* Pd epilayer grown at 0.003 monolayers/s on a +2%-strained Pd(100) substrate held at 350 K: VASP (PBE) on-terrace diffusion activation energy Ea 0.761 eV, migration barrier over a descending step 0.899 eV, base-10 logarithm of the areal density of islands in cm⁻² 12.79, uncoated seed fraction at a nominal thickness of 1 ML 30.2 %, atoms incorporated in the seed via site exchange 0.0 %
* tetragonal Ca₃PBrCl₂ (space group P4/mmm): GGA-PBEsol magnetization M 0.00 μ_B/atom
* GaN: GaN with 3 N removed, in charge state +2, structure 69440c: r²SCAN energy relative to the initial configuration -0.38 eV
* B2 YRh (space group Pm-3m): r2SCAN+rVV10 E_form -0.86 eV atom⁻¹; vs experimental value: formation enthalpy -152 kJ/mol (298 K, high temperature calorimetry)
* orthorhombic thorium zirconium iridium antimonide (ThZrIr₂Sb₂) (space group Pmn2₁): HSE calculated smallest valence-to-conduction band separation at the same k-point 1.62 eV
* hexagonal thallium hafnium zirconium sulfide (TlHf₂ZrS₆) (space group P6̄2m): r2SCAN, with faces that a learned potential relaxed and DFT didn't formation energy of a 5 nm nanoparticle from MLIP-relaxed slabs (no DFT relaxation) -1.535 eV atom⁻¹
* Mn3ZnAl4 (space group P4/nmm): r²SCAN (remark: the magnetic order is undecided) magnetization M 0.00 μ_B/atom
* polar orthorhombic HfO₂ in the +2 charge state with 2 Hf and 1 O removed and 2 Si added (configuration 440022): r²SCAN energy relative to the initial configuration -0.20 eV
* HgBe2F6 (space group C2/c): r2SCAN+rVV10 E_form -2.85 eV atom⁻¹
* orthorhombic Ba₂InSbTe₅ (space group Cmc2₁): r²SCAN electronic part of the relative permittivity at the r²SCAN level 9.87
* tetragonal sodium copper hydride (NaCuH₂) (space group I4̄2d): r²SCAN volume 10.6 Å^3/atom
* orthorhombic GaTeBr (space group Pnnm): r2SCAN+D4 E_form -0.68 eV atom⁻¹
* α-lithium aluminum oxide (space group R3̄m): r²SCAN volume 8.0 Å^3/atom; vs experimental value: LiAlO2 (P41212): volume 10.43 Å³/atom (345 K, diffraction)
* tetragonal lutetium scandium gallium oxide (Lu₂ScGa₅O₁₂) (space group I4₁/acd): HSE calculated band gap Eg 5.29 eV
* monoclinic radium barium platinum silicide (RaBaPt₂Si₂) (space group P2₁), (101) surface plane: r²SCAN work function φ 2.03 eV
* tetragonal potassium copper selenide (KCu₄Se₃) (space group P4/mmm), (001) surface plane: GGA-PBE work function φ 2.01 eV
* Cu2O, doped with 10^17 cm⁻³ Ca, grown at 630 °C with anion share 0: VASP (PBEsol) acceptor transition level relative to the VBM 0.145 eV, log10 of the compensating charge concentration in cm⁻³ 13.7
* cubic Pa₃U intermetallic (space group Pm3̄m): GGA-PBE density 15.78 g/cm3, E_coh 6.68 eV atom⁻¹, N(EF) 2.48 per eV per atom
* rhombohedral zinc scandium gallium oxide (ZnSc₂Ga₂O₇) (space group R3m): r²SCAN bulk modulus 193 GPa
* tetragonal lanthanum ruthenium rhodium germanide (La₂RuRhGe₂) (space group P4̄m2): r²SCAN E_form -0.86 eV atom⁻¹
* ScRu4B4 (space group I41/acd), compare: mixture: PBEsol against the same mixture E(compound) − E(competing-phase mixture) in PBEsol 65 meV per atom
* tetragonal SrPd₆Sn intermetallic (space group P4/mmm): r²SCAN calculated band gap Eg 0.00 eV
* hexagonal ordered Hg₀.₇₅Zn₀.₂₅ (space group P6₃/m): r²SCAN magnetization M 0.00 μ_B/atom
* MgTiW3N6 (space group P6322): r²SCAN bulk modulus 283 GPa
* H₃CO–Si–Si(O)–H surface dimer under +1% strain: GGA-PBE ΔE(strain + steric) 1.15 eV per dimer
* orthorhombic sodium barium antimonide (NaBaSb) (space group Pnma): the study of doping limits (r2SCAN+rVV10, against HSE06's band edges) p-type Fermi level limit above Ev -0.70 eV, upper limit of the Fermi level under n-type doping, measured down from the CBM -0.52 eV
* MgTe–ZnTe alloy (45% ZnTe) doped with Li to 10^17.35 cm⁻³ and grown at 700 °C at anion share 1: our DFT code (r2SCAN) log10 hole carrier concentration (cm-3) 17.28, log10 of the compensating charge concentration in cm⁻³ 13.42, solute supersaturation Δμ -0.842 eV
* B2 HfIr: GGA-PBE magnetization M 0.00 μ_B/atom
* ZrSnW2S6 (space group P63/m), (0001) surface: r²SCAN surface formation energy 0.20 J/m2
* trigonal magnesium monoiodide (MgI) (space group P3̄m1): rev-vdW-DF2 calculated band gap Eg 1.30 eV
* monoclinic sodium lanthanum sulfide (NaLaS₂) (space group P2/m): r²SCAN density 3.69 g/cm3, formation energy ΔEcp relative to the most competing phases 12 meV per atom, E_coh 4.85 eV atom⁻¹
* 1.13 µm of Ga2AsP, doped to 1e15 cm⁻³: VASP (mBJ) (remark: an upper limit) tunneling current density at breakdown (log10) -20 A/cm²